DFT results

MoWSe3Te in Pmn21, #31, ultrathin sheet, N = 2 layers by PET-OMAD-S+D3(BJ) (machine-learned potential) => cleavage energy 0.9 J/m²
Bi4S3Te3 in Cm, (010) surface, 4.2 Å film by DFT-PBEsol => ionization potential 4.9 eV
W2NbS6 in Cm, #8, ultrathin sheet, N = 2 layers by PBE+D3(BJ) => mean distance to the nearest neighbour 2.415 Å, height between the outermost atoms 9.042 Å, mean spacing of the layers 5.914 Å
SnMgSTe in R3m, #160, (11-20) surface, film thickness 6.1 Å by DFT-PBE => electron affinity 3.4 eV
PdPt3Fe4 in Cmmm, #65 by EAM (force field) => shear modulus (Hill average) 57.78 GPa, Young's modulus (Hill average) 158.5 GPa, Poisson's ratio (Hill average) 0.372
Ti2ZrN3 in I4/mmm, #139 by PET-MAD-S 1.6 (machine-learned potential) => formation energy -1.9 eV per atom
In4CuAg in I422, #97, (100) surface, film thickness 6.9 Å by vdW-DF-cx => density of states within about 0.2 eV of the Fermi level 0.436 states/eV per atom
nickel oxide in R-3m, #166, iron-for-nickel substitution (FeNi), 1 out of 14 by DFT-HSE06 (remark: doubtful) => calculated widest gap near the Fermi level 2.752 eV [experiment: undoped NiO (R-3m): band gap 4.0 eV (powder, O K-edge x-ray emission and absorption)]
cadmoselite (cadmium selenide), arsenic-for-selenium substitution (AsSe), 1 out of 18 by DFT-PBEsol (remark: doubtful) => net spin moment of the cell 0.260 μB, largest spin moment on one atom 0.049 μB
SnTiSr2O6 in I4/m, #87, (100) surface, film thickness 11.2 Å by DFT-PBE => ionization potential 6.4 eV
Cd3Au in Pm-3m, #221, (111) surface, film thickness 9.8 Å by revPBE (remark: doubtful) => density of states within about 0.2 eV of the Fermi level 0.319 states/eV per atom
ordered Hf0.5Zr0.5Si in Pmc21, #26, (010) surface, film thickness 15.9 Å by DFT-r2SCAN => calculated band gap 0.0 eV
YSc2InN4 in I-4m2, Zr substituting for Y, 1 in 4 by DFT-r2SCAN (remark: doubtful: it includes the strain energy of another functional's geometry) => substitution energy -0.1 eV
GdNaO2 in I41/amd, #141, (001) surface, film thickness 10.6 Å by DFT-PBE => surface energy 0.6 J/m²
cristobalite-like GeSe2 in I-42d, (110) surface, 10.2 Å film by DFT-PBEsol => electron affinity 4.7 eV
Sb3GaSe4Te2, ultrathin sheet by DFT-PBEsol => lattice constant a 4.004 Å, lattice constant b 7.018 Å, mean distance to the nearest neighbour 2.753 Å, height between the outermost atoms 6.747 Å, mean distance from Se to its 3 nearest neighbours 2.796 Å
NiCo3GeSi3 in R3, #146, neutral silicon-site vacancy (VSi), 32-atom host supercell by DFT-PBEsol => mean outward shift of the defect site's first shell of neighbours -0.013 Å, largest shift of a host atom 0.142 Å
Ga3PAsSb in Imm2, #44, neutral antimony self-interstitial (Sb_i), 30-atom cell, chemical potentials of the pure elements by DFT-PBEsol => formation energy 2.9 eV
PdPb2 in I4/mcm, Ni substituting for Pd, 1 in 8 by DFT-PBE => density of states within about 0.4 eV of the Fermi level 0.512 states/eV per atom
SrCu2O3 in Cmmm, neutral O vacancy (6-fold site), 36-atom cell by DFT-r2SCAN => mean outward shift of the defect site's first shell of neighbours -0.008 Å, largest shift of a host atom 0.123 Å
ordered W0.5Mo0.5Si2, (100)-oriented slab, ~8 Å slab cut parallel to {001} of the tetragonal parent structure, with Al occupying the outermost Si sites by DFT-PBE => density of states within about 0.2 eV of the Fermi level 0.770 states/eV per atom
In4PAsSb2 in R3m, #160 by DFT-PBEsol => calculated gap between filled and empty levels 0.000 eV
GaIn2P2As in Imm2, #44, (010) surface, film thickness 18.4 Å by vdW-DF-C09 => electron affinity 4.0 eV
TiVO4 in Cmmm, #65 by DFT-PBE => formation energy -2.7 eV per atom
NbSe2 in P63/mmc by r2SCAN+rVV10 => density of states within about 0.2 eV of the Fermi level 0.885 states/eV per atom
TiZr2N3 in P-3m1, #164 by DFT-PBEsol => density of states within about 0.4 eV of the Fermi level 0.357 states/eV per atom
Th2Co3Au in P-6m2 by DFT-PBEsol => density of states within about 0.4 eV of the Fermi level 1.143 states/eV per atom, spin polarisation near the Fermi level -2.35 %, largest spin moment on one atom 0.788 μB
trigonal tellurium in P3221, #154, (10-11) surface, film thickness 14.8 Å by DFT (LDA) => surface energy 0.4 J/m²
In3Al5P4As4 in P1, #1 by DFT-r2SCAN => mean distance from Al to its 4 nearest neighbours 2.430 Å
Si6GeC2Sn3 in Cm by SevenNet-0 (machine-learned potential) (remark: doubtful: it relaxed to a cell whose proportions differ from the given one's by over 8%) => bulk modulus 69 GPa
WHfSTe3, Ta substituting for Hf in a sheet, 16.7% Ta by DFT-PBEsol => height between the outermost atoms 3.856 Å, mean distance from the doped site to its 2 nearest neighbours 2.398 Å, change in area per atom -0.390 %
rutile hafnium oxide by DFT-PBE => calculated smallest direct gap 3.948 eV [experiment: HfO2 (phase not stated): smallest direct gap 5.9 eV]